H2Cd2O3 [P-3m1, trigonal] was studied in HISS, where its calculated band gap equals 3.10 eV. The (11-20) surface of SrSn2As2 [R-3m] (6.3 Å film) was studied in HSE06, where its calculated band gap equals 1.13 eV. Within HSE06, the HfAgGe2(100) surface [P4/nmm, tetragonal] (7.7 Å slab) is found to have a calculated band gap of 0.00 eV. The (010) surface of W3Mo2Ni [Amm2] (9.7 Å film) was studied in HISS, where its calculated band gap equals 0.00 eV. TiNb5Mo6 [Immm] was studied in HSE06, where its calculated band gap equals 0.00 eV. Within PBEsol, Zr3Ga3Al [C2/m] is found to have a calculated band gap of 0.00 eV. The (010) surface of Ga2SSe2 [Cm] (11.3 Å film) was studied in HSE06, where its calculated band gap equals 2.79 eV. the Pt5NiGeSi2(100) surface [I-4m2, tetragonal] (5.8 Å slab) was studied in HISS, where its calculated band gap equals 0.00 eV. Cr2Co [I4/mmm, tetragonal] was studied in HSE06, where its calculated band gap equals 0.00 eV. the Zr6C3N2(110) surface [C2/m, monoclinic] (4.7 Å slab) was studied in LDA, where its calculated band gap equals 0.00 eV. the MoCo3Ni4(100) surface [I4/mmm, tetragonal] (5.2 Å slab) was studied in HISS, where its calculated band gap equals 0.00 eV. Within HSE06, NiTi2O5 [Cmcm] is found to have a calculated band gap of 3.23 eV. Within BLYP, the Y2RhSi2(100) surface [P4/mbm, tetragonal] (13.0 Å slab) is found to have a calculated band gap of 0.00 eV. Within HSE06, the MnFeSi2(100) surface [P21, monoclinic] (4.4 Å slab) is found to have a calculated band gap of 0.00 eV. Ca2Pd2Cu [Immm, orthorhombic] was studied in HSE06, where its calculated band gap equals 0.00 eV. The (11-20) surface of PbRuTeO6 [P312] (7.9 Å film) was studied in HSE06, where its calculated band gap equals 0.73 eV. the MgHf2Pt4Zn(10-10) surface [R-3m, rhombohedral] (5.2 Å slab) was studied in HISS, where its calculated band gap equals 0.00 eV. Within HSE06, the Fe2Co(11-20) surface [P-6m2, hexagonal] (4.9 Å slab) is found to have a calculated band gap of 0.00 eV. the Mg4IrPdIn2(11-20) surface [P-6m2, hexagonal] (9.2 Å slab) was studied in HSE06, where its calculated band gap equals 0.00 eV. Within HSE06, a thin (110)-oriented layer of Sc2PtPd (thickness ≈ 9 Å, Ru substituted for the outermost Pd) is found to have a calculated band gap of 0.00 eV. Within HISS, the Hf6NO(11-20) surface [R-3, rhombohedral] (11.0 Å slab) is found to have a calculated band gap of 0.00 eV. Within HSE06, the Y3GeTe2(11-20) surface [P-3m1, trigonal] (8.5 Å slab) is found to have a calculated band gap of 0.00 eV. Within rVV10, NbSn2Te4Se2 [C2/m, monoclinic] is found to have a calculated band gap of 0.00 eV. Within HSE06, the (100) surface of Be4B [P4/nmm] (6.7 Å film) is found to have a calculated band gap of 0.00 eV. Within HSE12s, a sheet of TaMoSe4 [Pm] (1 layer) is found to have a calculated band gap of 0.00 eV. Within PBEsol, the Nb8Ni(100) surface [I4/mmm, tetragonal] (14.3 Å slab) is found to have a calculated band gap of 0.00 eV. Pb2HgSnSe4 [P2/m] was studied in HSE06 (remark: doubtful: the cells may differ in a second way, such as a distortion that only some of them made, so their differences needn't come from the stated change), where its calculated band gap equals 0.00 eV. Within LDA, the scheelite-type CaMoO4(001) surface [I41/a, tetragonal] (11.3 Å slab) is found to have a calculated band gap of 3.17 eV. When bulk CaMoO4 (tetragonal scheelite, I41/a) is measured, the band gap is 3.79 eV (powder, UV-vis diffuse reflectance). Within HSE06, a thin (110)-oriented layer of La2Sc (thickness ≈ 10 Å, Y substituted for the outermost La) is found to have a calculated band gap of 0.00 eV. Within HSE06, the RuB2(100) surface [Pmmn, orthorhombic] (5.7 Å slab) is found to have a calculated band gap of 0.00 eV. As measured, bulk RuB2 (Pmmn) has a band gap of 0 eV (a metal, no gap). CsRbK2Pt2Te4 [C2, monoclinic] was studied in HSE06, where its calculated band gap equals 1.66 eV. Within HSE12, Ag4Cu [P4/nmm, tetragonal] is found to have a calculated band gap of 0.00 eV.